DFT results

orthorhombic CsCuS4 (P2_12_12_1) | HSEsol | computed energy band gap 2.92 eV
rhombohedral Ti3W2N6 (R-3m) | r²SCAN | computed energy band gap 0.00 eV
Al3O4(OH) (C2) | DD-r²SCANH | computed energy band gap 9.88 eV
tetragonal La5Sb4Te3 (I4/mmm) | r²SCAN+rVV10 | computed energy band gap 0.00 eV
LiBC (P63/mmc) | HSE06 | computed energy band gap 1.62 eV
Sc2TeO6 (P321) | HSE06 | computed energy band gap 4.98 eV
GdAg16Hg7GaGe7Te16Se16 (P2) | HSE06 | computed energy band gap 0.64 eV
monoclinic Ca3Cd2O5 (C2/m) | HSE06 | computed energy band gap 3.73 eV
rhombohedral Mg2Cu3Ga (R-3m) | r²SCAN | computed energy band gap 0.00 eV
Ba4Ta2Se9 (C2/c) | G0W0 with spin-orbit coupling | computed energy band gap 1.99 eV
trigonal In4Al3N7 (P3) | r²SCAN+rVV10 | computed energy band gap 1.67 eV
Hf7O8N4 (P-1) | r²SCAN | computed energy band gap 3.12 eV
CaGe38TcTe8Se32 (P1) | HSE06 | computed energy band gap 1.17 eV
monoclinic Be2BPN4 (Pc) | DD-r²SCANH | computed energy band gap 7.54 eV
antiferrodistortive SrTiO3 | DD-r²SCANH with spin-orbit coupling | computed energy band gap 3.78 eV; vs experimental value: band gap = 3.26 eV (perovskite, single crystal, 3 K, optical absorption)
orthorhombic Ta3N5 | TASK | computed energy band gap 1.99 eV
tetragonal Mg3ZnTe4 (I-42m) | HSE06 | computed energy band gap 2.92 eV
NaAgBeSiS4 (C2221) | HSE06 | computed energy band gap 3.68 eV
AgCdBeAlS4 (I-4) | HSE06 | computed energy band gap 3.21 eV
hexagonal BaAs (P-62m) | HSE06 | computed energy band gap 0.95 eV
ZrNF (R-3m) | r²SCAN+rVV10 | computed energy band gap 2.64 eV
monoclinic Pb18PdZr5Ti12O54 (Pm) | HSE06 | computed energy band gap 2.44 eV
hexagonal Ca3LaN3 (P6_3/mmc) | r²SCAN | computed energy band gap 1.14 eV
cubic Co4B6O13 (I-43m) | HSE06 | computed energy band gap 4.64 eV